DFT results

Cu2MoBr6 [C2/m]
functional: r2SCAN+U+rVV10
mean atomic volume: 26.1 A^3/atom

RbPuV2O8 [C2/m]
functional: r2SCAN+U
mean atomic volume: 18.4 A^3/atom

monoclinic FeIrO4 [P2/c, no. 13]
functional: r2SCAN+U
mean atomic volume: 10.4 A^3/atom

rhombohedral Co2AgSn4 [R-3m, no. 166]
functional: r2SCAN
mean atomic volume: 19.6 A^3/atom

tetragonal Sr2TaVO6 [I4/m, no. 87]
functional: r2SCAN+U
mean atomic volume: 12.4 A^3/atom

monoclinic Hg2Cl5 [C2/c, no. 15]
functional: r2SCAN+rVV10
mean atomic volume: 28.2 A^3/atom

tetragonal Y5Pt2Sb [I4/mcm, no. 140]
functional: r2SCAN
mean atomic volume: 25.7 A^3/atom

orthorhombic Ag4TeS [Imma, no. 74]
functional: r2SCAN
mean atomic volume: 22.2 A^3/atom

BaMg9Rh2 [I41/amd]
functional: r2SCAN
mean atomic volume: 22.3 A^3/atom

CsRb2TlCl4 [P2/m]
functional: r2SCAN+rVV10
mean atomic volume: 35.9 A^3/atom

monoclinic Ag8ZnGa2 [C2/m, no. 12]
functional: r2SCAN
mean atomic volume: 16.7 A^3/atom

monoclinic Cu3Fe2(SeO3)6 [P2_1/c, no. 14]
functional: r2SCAN+U
mean atomic volume: 13.4 A^3/atom
observed: volume = 13.42 Å³/atom (293 K, diffraction)

hexagonal La3TcO6(BO3) [P6_3, no. 173]
functional: r2SCAN
mean atomic volume: 13.1 A^3/atom

tetragonal La14ScSn [P4/mmm, no. 123]
functional: r2SCAN
mean atomic volume: 34.9 A^3/atom

orthorhombic Zr3Co3Ga [Cmcm, no. 63]
functional: r2SCAN
mean atomic volume: 15.8 A^3/atom

orthorhombic Sc5TiAl6 [Immm, no. 71]
functional: r2SCAN
mean atomic volume: 18.6 A^3/atom